Compound, Space group, System, Theory, Result, experiment
K2SnSeTe, P21/m, "+2.25% uniaxial strain along [010], other dimensions held", HSE06 hybrid DFT, "theoretical smallest direct gap 1.533 eV; energy relative to the unstrained cell 1.969 meV/atom; uniaxial stress, positive in tension 0.748 GPa", -
C6Br4O6Ru2, C2/m, at 8 GPa, r2SCAN+D3(BJ), theoretical smallest direct gap 2.522 eV, -
orthorhombic Rb2FeO4 (rubidium ferrate(VI)), Cmcm, "collinear AFM, moments changing sign from one (001) plane to the next", AM05, theoretical smallest direct gap 1.047 eV, -
trigonal Sc2CuAlO5, P3m1, -, TPSSh, theoretical smallest direct gap 0.883 eV, -
tetragonal KTl2TaSe4, I-42m, lattice fixed to that of RbTl2TaSe4, HSE06 hybrid DFT, theoretical smallest direct gap 2.912 eV; hole mass (harmonic mean over directions) 0.529 m_e, -
rhombohedral In6GaAs7, R3, lattice fixed to that of In6GaP7, HISS, theoretical smallest direct gap 1.602 eV, -
orthorhombic Sc2O3 (scandium sesquioxide), Pbca, "biaxial ε_∥ = +2.4%, (100) plane", HSE06 hybrid DFT, "theoretical smallest direct gap 5.768 eV; energy relative to the unstrained cell 12.76 meV/atom; mean in-plane stress, positive in tension 7.192 GPa", "unstrained Sc2O3 (Ia-3): optical gap 5.65 eV (polycrystal, Tauc analysis of the UV absorption edge)"
tetragonal K2NaGeOF5, I4mm, "biaxial ε_∥ = +2.25%, (110) plane", HSEsol, theoretical smallest direct gap 5.197 eV, -
hexagonal MoS3 (molybdenum(VI) sulfide), P63, -, DFT-LDA, theoretical smallest direct gap 0.597 eV, -
orthorhombic MgCd2Hg2Te5, Imm2, -, GW (G0W0 from r2SCAN), theoretical smallest direct gap 1.055 eV, -
cubic Ca6HfS8, Fm-3m, -, DFT (PBEsol), theoretical smallest direct gap 2.107 eV, -
C10H6B2F4N4, C2/m, -, HISS, theoretical smallest direct gap 5.474 eV, -
Ga4AlSb5, Cm, -0.8% biaxial strain in the (11-20) plane, r2SCAN meta-GGA, theoretical smallest direct gap 0.525 eV, "Al0.2Ga0.8Sb (alloy, F-43m): band gap 0.94 eV (300 K, cast ingot, p-type 8.6e17 to 2.8e18 cm-3, optical)"
monoclinic Li8WSe3O16, P2, -, r2SCAN meta-GGA, theoretical smallest direct gap 2.872 eV, -
tetragonal AgAuZnSiSe4, I-4, -, GW (G0W0 from HSE06), theoretical smallest direct gap 1.204 eV, -
trigonal AlGaN2, P3m1, -, DFT (PBEsol), theoretical smallest direct gap 2.839 eV, -